DFT results

1. MnCoN2 in I-42d: GGA-PBEsol density of states within about 0.2 eV of the Fermi energy 0.700 states/eV per atom
2. Pt7Ge in Fm-3m, ε_[110] = +1%, uniaxial: r²SCAN density of states within about 0.2 eV of the Fermi energy 1.052 states/eV per atom, strain-induced change in total energy 0.458 meV per atom, uniaxial stress (tension positive) 1.041 GPa
3. Co5Al4Sn in P4/mmm: HSE density of states within about 0.2 eV of the Fermi energy 0.176 states/eV per atom
4. Sr4Ag3Ga in Pmm2: v2-sregTM density of states within about 0.2 eV of the Fermi energy 0.676 states/eV per atom
5. ScPtNiGa in P63mc: WC density of states within about 0.2 eV of the Fermi energy 0.658 states/eV per atom
6. TiNi4Au in F-43m: r²SCAN density of states within about 0.2 eV of the Fermi energy 0.617 states/eV per atom
7. Ir8AgAu in P2/m: BLYP density of states within about 0.2 eV of the Fermi energy 0.936 states/eV per atom
8. titanium(III) sulfide in R-3, ε_[11-20] = -1.5%, uniaxial: r2SCAN+D3(BJ)-ATM density of states within about 0.2 eV of the Fermi energy 0.555 states/eV per atom, strain-induced change in total energy 1.760 meV per atom, uniaxial stress (tension positive) -2.282 GPa
9. Ti2MoGe6 in C222, biaxially strained by +1% in the (001) plane, cell otherwise fixed: r²SCAN density of states within about 0.2 eV of the Fermi energy 0.315 states/eV per atom, strain-induced change in total energy 3.173 meV per atom, average in-plane stress (tensile positive) 3.158 GPa
10. Ni in Fm-3m, +0.75% uniaxial strain along [111]: BLYP density of states within about 0.2 eV of the Fermi energy 1.686 states/eV per atom, Fermi-surface average of v_F 2.769 10⁵ m/s, spin polarisation of the electronic states near the Fermi level -80.45 %, largest local magnetic moment (spin contribution) 0.622 μ_B [measured: unstrained Ni (Fm-3m): ordered moment 0.62 μB (for Ni, neutron scattering)]
11. ZnSc2O in R-3m: BEEF-vdW density of states within about 0.2 eV of the Fermi energy 0.639 states/eV per atom, Fermi-surface average of v_F 3.207 10⁵ m/s
12. YUO4 in P4/mmm, +2.4% (001) biaxial strain: MGGAC (remark: doubtful) density of states within about 0.2 eV of the Fermi energy 0.159 states/eV per atom, spin polarisation of the electronic states near the Fermi level 100 %
13. Sb2Ga2P3As in P3m1: WC density of states within about 0.2 eV of the Fermi energy 0.323 states/eV per atom
14. PdGeSe4 in P2/m, biaxially strained by +3% in the (100) plane, cell otherwise fixed: rev-vdW-DF2 density of states within about 0.2 eV of the Fermi energy 0.304 states/eV per atom, strain-induced change in total energy 18.26 meV per atom, average in-plane stress (tensile positive) 4.162 GPa
15. SnSiTe3 in P-31m: r2SCAN+rVV10 density of states within about 0.2 eV of the Fermi energy 0.380 states/eV per atom
16. BaPdAuGa in R3m, on the lattice of BaPdCuGa: DFT-LDA density of states within about 0.2 eV of the Fermi energy 0.547 states/eV per atom, Fermi-surface average of v_F 5.676 10⁵ m/s